| formula | symmetry | system | measured | theory | remark | result |
|---|---|---|---|---|---|---|
| Lu2Ge2O5 | P-3m1 | on the lattice of Sc2Ge2O5 | - | rev-vdW-DF2 | doubtful | CBM effective mass 0.62 m_e |
| PbSb3 | No. 166 | - | - | r2SCAN | - | volume per atom 33 Å^3/atom |
| Zr2Si | No. 62 | - | Zr2Si (I4/mcm): volume 19.29 Å³/atom (diffraction) | PBEsol | - | volume per atom 19 Å^3/atom |
| Ni2AuSn | Ama2 | at 4 GPa | - | PBEsol | - | computed bandgap energy 0.0 eV |
| TaPt4S6Se4 | P3m1 | - | - | rev-vdW-DF2 | - | computed bandgap energy 0.0 eV |
| C16H30Si2 | P-1 | at 1.5 GPa | - | LDA | - | computed bandgap energy 3.5 eV |
| CaMg2Ge2 | No. 139 | - | - | PBEsol | - | average DOS within approximately ±0.2 eV of the Fermi level 0.363 states/eV per atom; polycrystalline shear modulus in the Voigt-Reuss-Hill approximation 20.47 GPa; Hill-averaged Young's modulus 54.27 GPa; elastic modulus C11 93.81 GPa; elastic modulus C12 21.28 GPa; elastic modulus C13 33.54 GPa |
| ZnSc2CSn | P4/mmm | - | - | BEEF-vdW | - | computed bandgap energy 0.0 eV |